First-principles data

Ti2V3C5 (C2/m), (31-2) surface by r2SCAN → surface energy 1.49 J/m²
La5Ni4C4 (I-4m2) by r2SCAN → magnetic moment 0.00 μB per atom
IrPTe (Pca2_1) by r2SCAN → density 10.40 g/cm³, energy above competing phases 5 meV/atom, cohesive energy 4.84 eV/atom
Ta9Os8AuSn3Sb6 (P31m), temperature: 300 by Boltzmann equation in r²SCAN → mean lattice thermal conductivity in r2SCAN at 300 K 13.5 W/(m K), lattice thermal conductivity in its worst direction at 300 K by the Boltzmann equation in r2SCAN 13.40 W/(m K), ratio of the best direction's lattice thermal conductivity to the worst's at 300 K by the Boltzmann equation in r2SCAN 1.02, mean width of the phonons, as a share of their frequency, at 300 K by the Boltzmann equation in r2SCAN 0.30 %
tetragonal Nb5Ge3 by r2SCAN → density 8.50 g/cm³, energy above competing phases 13 meV/atom, cohesive energy 6.02 eV/atom, states at Fermi level 0.45 per eV per atom; vs measured: density = 8.55 g/cm³ (W5Si3 type, X-ray density)
Al2Ta6O11 (P-3m1) by r²SCAN, quasi-harmonic to first order → mean linear thermal expansion at 300 K by r2SCAN 3.9 10⁻⁶/K, mean linear thermal expansion from 300 to 1000 K by r2SCAN 5.1 10⁻⁶/K, mean Grüneisen parameter at 300 K by r2SCAN 0.97, thermal pressure coefficient at 300 K by r2SCAN 2.55 MPa/K
In2TeSe2 (I4_1md) by r²SCAN+rVV10 → theoretical band gap 1.77 eV
Ti4GeSi7 (P-1) by r2SCAN → density 4.42 g/cm³, energy above competing phases 21 meV/atom, cohesive energy 5.13 eV/atom, states at Fermi level 0.23 per eV per atom
Ta7CrFe8Sb8 (F-43m) by r2SCAN → density 11.00 g/cm³, energy above competing phases 52 meV/atom, cohesive energy 5.00 eV/atom, states at Fermi level 0.35 per eV per atom
K3TaNb2B6O18 (Pc) by r2SCAN → formation energy -2.72 eV per atom
BiMg2O4 (Fd-3m) by r2SCAN → bulk modulus 134 GPa
NpTa3B4O16 (C222) by HSE06 → theoretical band gap 2.86 eV
Sn3W2O9 (P2_1/c) by r2SCAN → volume 19.2 Å³ per atom
InN (F-43m), temperature: 300, grain: 20 by Boltzmann equation in PET-MAD, on a structure that the potential relaxed and DFT didn't → share of the lattice thermal conductivity that is tunnelling between modes at 300 K by the Boltzmann equation in a learned potential 1.00 %, share of the heat-carrying phonons' scattering that is by four-phonon collisions at 300 K by the Boltzmann equation in a learned potential 9.0 %, free path beyond which half of the heat is carried at 300 K by the Boltzmann equation in a learned potential 237.3 nm, lattice thermal conductivity along a at 300 K by the Boltzmann equation in a learned potential 112.54 W/(m K), lattice thermal conductivity along b at 300 K by the Boltzmann equation in a learned potential 112.54 W/(m K), lattice thermal conductivity along c at 300 K by the Boltzmann equation in a learned potential 112.54 W/(m K); vs measured: InN (P63mc): thermal conductivity = 120 W/(m K) (295 K)
BaAu6In4 (P-6) by r2SCAN → formation energy -0.41 eV per atom
TiVO3 (R3c) by Boltzmann equation in r²SCAN+U (remark: without scattering by spins) → ratio of the best direction's lattice thermal conductivity to the worst's at 300 K by the Boltzmann equation in r2SCAN+U 1.20, lattice thermal conductivity in its worst direction at 300 K by the Boltzmann equation in r2SCAN+U 14.05 W/(m K), mean lattice thermal conductivity in r2SCAN+U at 300 K 15.0 W/(m K)
Hg2PoSe (I-42d) by r²SCAN+rVV10 → magnetic moment 0.00 μB per atom
NiGa2O4 (Imma), (211) surface by r²SCAN+U (remark: may be polar) → surface energy 1.67 J/m²
Zn5Te4Se (P3m1) by r²SCAN, static, by perturbation theory → largest static d for like polarisations 59.22 pm/V, powder-averaged static d 25.23 pm/V
HgVO3 (P-1) by HSEsol → theoretical band gap 2.35 eV
K4Na3LiSi8 (P2_1/c) by HSE06 → theoretical band gap 1.91 eV
La2TiTaO3N3 (Pc) by r2SCAN → volume 12.8 Å³ per atom
Lu2Sc2Ag3Al (P-4m2) by PBEsol → bulk modulus 85 GPa
LuPd2Ag2 (Cmmm) by r2SCAN → bulk modulus 122 GPa